Simulation summary

Formula, Space group, Case, Theory, Remark, Volume [Å3/atom], experiment
C7 Si1, "P-43m, no. 215", -, DFT-PBEsol, -, 7, -
Al1 Ga1 In1 O6 Sc1, "Cm, no. 8", "ε_[010] = +1.6%, uniaxial", PET-MAD-S 1.6 (machine-learned potential), -, 12, -
CsTlF3, Pm-3m, -, DFT-PBEsol, -, 21, -
Fe1 Mn1 Se2, "P-3m1, no. 164", "ε_[0001] = -1.6%, uniaxial", PET-OMat-S (machine-learned potential), -, 16, -
As4 Ba2 Fe2 O1 Ti2, "I4/mmm, no. 139", ε_biax = +1.2% in the (001) plane, DFT-PBE, doubtful, 20, "unstrained As4 Ba2 Fe2 O1 Ti2 (I4/mmm): volume = 20.16 Å³/atom (298 K, diffraction)"
O3 Sn1 Zr1, "R3m, no. 160", -, DFT-PBEsol, -, 14, -
Ba2 Nb1 O6 Zr1, "P4/mmm, no. 123", -, DFT-PBE, -, 15, -
ordered Ga0.125Al0.875N, "Pm, no. 6", -, PET-OMat-S (machine-learned potential), -, 11, -